Computed values

- CaZrSe3 (P2/m): r²SCAN+rVV10 volume per atom 27.2 Å^3/atom
- Ba$_3$HfSe$_5$ (Pnma): DFT-r2SCAN volume per atom 34.1 Å^3/atom
- CoRhBi (F$\bar{4}$3m): r²SCAN+rVV10 volume per atom 17.9 Å^3/atom
- Li$_2$CuO$_2$ (Immm): r²SCAN+U volume per atom 9.7 Å^3/atom [expt.: volume 9.85 Å³/atom (diffraction)]
- NiFeGaO$_4$ (Imma): r²SCAN+U volume per atom 10.3 Å^3/atom
- Bi$_3$NbO$_5$ (I4mm): r²SCAN+rVV10 volume per atom 18.0 Å^3/atom
- KLiHgGe (P2$_1$/m): DFT-r2SCAN volume per atom 31.0 Å^3/atom
- LaV$_2$Ag (Cmcm): DFT-r2SCAN volume per atom 21.3 Å^3/atom
- spinel ZnFe$_2$O$_4$: r²SCAN+U volume per atom 10.8 Å^3/atom [expt.: volume 10.74 Å³/atom (diffraction)]
- GaSiO2 (P1): DFT-r2SCAN volume per atom 16.4 Å^3/atom
- ScMoN2 (P3m1): DFT-r2SCAN volume per atom 10.5 Å^3/atom
- Mn$_4$VO$_5$ (I4/m): r²SCAN+U volume per atom 10.8 Å^3/atom
- ZrCu3 (C2/m), no spin: DFT-r2SCAN volume per atom 14.2 Å^3/atom
- Mn2RuGa (F-43m): DFT-r2SCAN volume per atom 13.9 Å^3/atom
- CoAl$_3$O$_6$ (R32): r²SCAN+U volume per atom 8.5 Å^3/atom
- Ti3RuGa2Ge3 (Pmmm): DFT-r2SCAN volume per atom 16.2 Å^3/atom
- YZn$_{11}$ (Pm$\bar{3}$m): DFT-r2SCAN volume per atom 15.5 Å^3/atom
- La$_2$Ga$_2$O$_3$ (P$\bar{3}$m1), no spin: DFT-r2SCAN volume per atom 17.2 Å^3/atom
- Sc$_3$AsSe$_6$ (C2/m): r²SCAN+rVV10 volume per atom 24.3 Å^3/atom
- SrCoPdAs2 (I-4m2): DFT-r2SCAN volume per atom 19.7 Å^3/atom
- CoSn$_2$O$_2$F$_3$ (Pc): r²SCAN+U+rVV10 volume per atom 14.5 Å^3/atom
- Ba$_4$TiAs$_4$ (P$\bar{4}$3n): DFT-r2SCAN volume per atom 34.4 Å^3/atom [expt.: volume 33.94 Å³/atom (diffraction)]
- Sc$_2$Ir$_5$AlB$_2$ (Pmmm): DFT-r2SCAN volume per atom 13.8 Å^3/atom
- SrGeO2 (P-1): DFT-r2SCAN volume per atom 16.4 Å^3/atom
- Li$_3$BiO$_4$ (P4$_2$/mnm): DFT-r2SCAN volume per atom 10.1 Å^3/atom
- Ni$_3$SnO$_5$ (P$\bar{3}$1m): r²SCAN+U+rVV10 volume per atom 13.7 Å^3/atom
- Bi$_2$MnSnS$_6$ (Pmn2$_1$): r²SCAN+rVV10 volume per atom 23.0 Å^3/atom
- ZrSnGeO$_6$ (P321): r²SCAN+U+rVV10 volume per atom 11.2 Å^3/atom
- Fe$_2$SBr$_2$ (Pnma): r²SCAN+rVV10 volume per atom 20.7 Å^3/atom
- HfWO$_4$ (P2$_1$/c): DFT-r2SCAN volume per atom 11.7 Å^3/atom
- In2Ta2O5 (Imm2): DFT-r2SCAN volume per atom 17.0 Å^3/atom
- HfSn3O5 (C2/m): r²SCAN+rVV10 volume per atom 15.9 Å^3/atom